DFT results

Calculations on Cu2 P3 S5 Y7 (space group P3m1) with DFT-r2SCAN yield a net magnetic moment of 0.00 μB per atom.
With DFT-r2SCAN, we obtain for C6 Mn2 N6 Ru1 (space group P-31m) a bulk modulus of 70 GPa.
Calculations on FeBe4Ge (iron beryllium germanide) (space group F-43m) with DFT-r2SCAN yield a net magnetic moment of 0.00 μB per atom.
Calculations on Al1 Ge5 P3 Zn1 (space group Imm2) with DFT-r2SCAN yield a density of 4.28 g/cm³, an energy above competing phases of 57 meV/atom and a cohesive energy of 3.67 eV/atom.
With DFT-PBEsol, we obtain for Zr3NbN4 (zirconium niobium nitride) (space group Pm-3m) a resistivity at 300 K of a square wire 8 nm wide of 26.2 μΩ cm.
With r2SCAN+rVV10, with independent particles, we obtain for Os4GaGe3 (osmium gallium germanide) (space group R3) a film's extinction coefficient k at 193 nm of 2.48, a film's refractive index n at 193 nm of 3.13 and a thickness for an optical density of 3 at 193 nm of 40 nm.
With Boltzmann equation in r2SCAN, we obtain for IrPTe (space group Pbca) a share of the lattice thermal conductivity that is tunnelling between modes at 300 K by the Boltzmann equation in r2SCAN of 0.48 %, a ratio of the best direction's lattice thermal conductivity to the worst's at 300 K by the Boltzmann equation in r2SCAN of 1.74, a lattice thermal conductivity in its worst direction at 300 K by the Boltzmann equation in r2SCAN of 17.05 W/(m K), a mean width of the phonons, as a share of their frequency, at 300 K by the Boltzmann equation in r2SCAN of 0.20 % and a mean lattice thermal conductivity in r2SCAN at 300 K of 24.8 W/(m K).
With DFT-HSE06, we obtain for H1 K1 N3 (space group P1) (remark: without LO-TO splitting) a highest zone-center phonon frequency of 3581 cm⁻¹.
Calculations on As2 Ga1 Ge1 Na1 Si2 (space group R3m) (temperature: 300) with Boltzmann equation in PET-MAD, on a structure that the potential relaxed and DFT didn't yield a share of the lattice thermal conductivity that is tunnelling between modes at 300 K by the Boltzmann equation in a learned potential of 1.46 %, a share of the heat-carrying phonons' scattering that is by four-phonon collisions at 300 K by the Boltzmann equation in a learned potential of 12.7 %, a free path beyond which half of the heat is carried at 300 K by the Boltzmann equation in a learned potential of 31.5 nm, a lattice thermal conductivity along a at 300 K by the Boltzmann equation in a learned potential of 10.87 W/(m K), a lattice thermal conductivity along b at 300 K by the Boltzmann equation in a learned potential of 10.87 W/(m K) and a lattice thermal conductivity along c at 300 K by the Boltzmann equation in a learned potential of 1.66 W/(m K).
With DFT-r2SCAN, we obtain for Tb4Hf3O12 (terbium hafnium oxide) (space group P-1) (remark: 4f moments left out) a net magnetic moment of 0.00 μB per atom.
With DFT-r2SCAN, we obtain for Lu2Ir5InB2 (space group Cmmm) a calculated band gap of 0.00 eV.
Calculations on Cu4 S5 Si1 (space group I-4) with DFT-r2SCAN yield a least plasma energy over polarisations of 2.55 eV, a ratio of the second-greatest to the greatest of the three principal plasma energies of 0.90, a share of sunlight that a flat surface absorbs of 64 %, a transmittance of daylight through a film 10 nm thick of 89 %, a plasmonic quality −ε1/ε2 at 633 nm of 0.00 and a reflectance at 633 nm of 4 %.
With Meep, on r2SCAN with the gap of G0W0@r2SCAN, we obtain for 3R-MoS2 (gap: G0W0, wavelength: 365, period: 100, width: 30, height: 150) a wire-grid extinction ratio at 365 nm of 50.3 dB and a wire-grid transmittance at 365 nm of 59 %.
Calculations on ScNb3O6 (space group R32) with DFT-HSE06 yield a calculated band gap of 1.76 eV.
Calculations on Ca3Fe2N4 (calcium iron nitride) (space group C2/c) (temperature: 300) with Boltzmann equation in PET-OMat, on a structure that the potential relaxed and DFT didn't yield a share of the lattice thermal conductivity that is tunnelling between modes at 300 K by the Boltzmann equation in a learned potential of 9.99 %, a share of the heat-carrying phonons' scattering that is by four-phonon collisions at 300 K by the Boltzmann equation in a learned potential of 6.0 %, a free path beyond which half of the heat is carried at 300 K by the Boltzmann equation in a learned potential of 33.2 nm, a lattice thermal conductivity along a at 300 K by the Boltzmann equation in a learned potential of 4.70 W/(m K), a lattice thermal conductivity along b at 300 K by the Boltzmann equation in a learned potential of 4.95 W/(m K) and a lattice thermal conductivity along c at 300 K by the Boltzmann equation in a learned potential of 4.79 W/(m K).
Calculations on Ba2MoO5 (barium molybdenum oxide) (space group I4cm) with DFT-r2SCAN yield a formation energy of -2.73 eV per atom.
With DFT-r2SCAN, we obtain for the (0001) surface of Ta2NiBe3 (space group R-3m) a surface energy of 2.68 J/m².
With DFT-r2SCAN, we obtain for Ir6Bi5S2 (iridium bismuth sulfide) (space group R-3m) a formation energy of 0.11 eV per atom.
Calculations on the (111) surface of Mg2Au (space group P4/nmm) with DFT-r2SCAN yield a surface energy of 0.72 J/m².
With DFT-HSE06, we obtain for ZnInGaO4 (space group Imma) a calculated least direct gap of 3.39 eV, a density of 6.46 g/cm³ and an energy above competing phases of 47 meV/atom. Experiment gives ZnInGaO4 (R-3m) a band gap of 3.27 eV (powder, optical gap) and a density of 6.1 g/cm³ (single crystal, epitaxial film, X-ray reflectivity).
With r2SCAN+rVV10, we obtain for Tl2SnTe3 (thallium tin telluride) (space group Immm) a volume of 31.9 Å³ per atom.
With DFT-r2SCAN, we obtain for Ta2NbVIr4Ge4 (space group I-42m) a density of 12.40 g/cm³, an energy above competing phases of 8 meV/atom and a cohesive energy of 6.58 eV/atom.
With DD-r2SCANH with spin-orbit coupling, we obtain for zinc-blende GaAs (space group F-43m) a calculated band gap of 1.26 eV. Measurements on it find a band gap of 1.42 eV (300 K, bulk).
Calculations on Sr2AuO3 (strontium gold oxide) (space group C2/m) (gap: HSE06, wavelength: 589, thickness: 500) with r2SCAN with spin-orbit coupling, by independent particles and with the shift to HSE06's gap yield a spread of the onset of absorption between polarisations with spin-orbit coupling of 0.95 eV, an absorption coefficient at 589 nm with spin-orbit coupling of 0 per μm, a limiting solar efficiency of a film 500 nm thick with spin-orbit coupling of 14.8 % and an electronic permittivity by independent particles with spin-orbit coupling of 5.74.